Calculated properties

* BaAg2SnS4 (I222, No. 23): r²SCANh calculated band gap 1.4 eV [experiment: band gap = 1.77 eV (powder, UV-Vis-NIR diffuse reflectance)]
* Tb3Ag3Ga8 (Immm, No. 71): r2SCAN meta-GGA bulk modulus 90 GPa
* Ca5(BO3)3F (Cm, No. 8): r²SCANh energy of formation -3.2 eV per atom
* magnesium cyanamide (R-3m, No. 166): HSE06 hybrid DFT calculated band gap 5.1 eV
* CaLaCoNbO6 (Pc): r²SCAN+U free path beyond which half of the heat is carried at 300 K by the Boltzmann equation in r2SCAN+U 35.2 nm, share of the heat-carrying phonons' scattering that is by four-phonon collisions at 300 K by the Boltzmann equation in r2SCAN+U 6.1 %
* Al2(CN2)3 (R-3c, No. 167): HSE06+D3 calculated least direct gap 4.25 eV, density 2.52 g/cm³, energy above competing phases 137 meV/atom
* antiperovskite Ti3InN: r2SCAN meta-GGA share of sunlight that a flat surface absorbs 48 %, transmittance of daylight through a film 10 nm thick 19 %, plasmonic quality −ε1/ε2 at 633 nm 0.00, reflectance at 633 nm 47 %, mean ε2 of the transitions between bands from 800 to 2500 nm 31.7, mean absorption of a small sphere in water from 700 to 1350 nm 5.7 μm² per μm³
* CdGa4P4S (R3m, No. 160), element: P, hole: whole: r²SCAN, with a whole hole first inflection of the P K edge with a whole hole 2144.1 eV, first peak of the P K edge with a whole hole 2144.8 eV, cross-section at the first peak of the P K edge with a whole hole 0.219 Mb, tallest peak of the P K edge with a whole hole 2144.8 eV
* Y2AgAl3 (Cm, No. 8): r²SCAN, from the optical spectrum plasma energy of the free electrons 3.32 eV
* HgGa4As4Se (R3m, No. 160): HSE06 hybrid DFT volume 24 Å³ per atom
* Cu2GeTeSe2 (Cmc21, No. 36): HSEsol net moment 0.0 μB per atom
* stannite-type Cu2HgGeTe4: r²SCAN+rVV10 (remark: without scattering by electrons) lattice thermal conductivity along a at 300 K by the Boltzmann equation in r2SCAN 2.94 W/(m K), lattice thermal conductivity along b at 300 K by the Boltzmann equation in r2SCAN 2.94 W/(m K), lattice thermal conductivity along c at 300 K by the Boltzmann equation in r2SCAN 2.20 W/(m K), mean lattice thermal conductivity with one isotope of each element at 300 K by the Boltzmann equation in r2SCAN 2.72 W/(m K), lattice thermal conductivity in its best direction at 300 K by the Boltzmann equation in r2SCAN 2.94 W/(m K)
* SrCu2O3 (Cmmm, No. 65), temperature: 300: HSE06 hybrid DFT share of the heat-carrying phonons' scattering that is by four-phonon collisions at 300 K by the Boltzmann equation in HSE06 8.1 %, free path beyond which half of the heat is carried at 300 K by the Boltzmann equation in HSE06 14.0 nm
* MnNi5 (P4/mmm, No. 123): r2SCAN meta-GGA largest atomic moment 3.55 μB, magnetisation 1.26 T, size of the spin polarisation at Fermi level 65 %, lead of parallel spins over the best other order 23 meV per magnetic atom
* CaPdBi (Pnma, No. 62): r²SCAN+rVV10, for the best-conducting or the mean polarisation (remark: above a zero of ε1 at 1.60 eV that is too damped to count) energy of the lowest plasmon for the best-conducting or the mean polarisation 11.60 eV
* chalcopyrite ZnSiP2 (I-42d), temperature: 300, mass of: Zn, mass: 9.0: Boltzmann equation in r²SCAN, with Zn's mass set to 9 share of the lattice thermal conductivity that is tunnelling between modes at 300 K by the Boltzmann equation in r2SCAN, with one element's mass changed 0.50 %, share of the heat-carrying phonons' scattering that is by four-phonon collisions at 300 K by the Boltzmann equation in r2SCAN, with one element's mass changed 6.8 %, free path beyond which half of the heat is carried at 300 K by the Boltzmann equation in r2SCAN, with one element's mass changed 477.5 nm, lattice thermal conductivity along a at 300 K by the Boltzmann equation in r2SCAN, with one element's mass changed 87.21 W/(m K), lattice thermal conductivity along b at 300 K by the Boltzmann equation in r2SCAN, with one element's mass changed 87.21 W/(m K), lattice thermal conductivity along c at 300 K by the Boltzmann equation in r2SCAN, with one element's mass changed 93.87 W/(m K)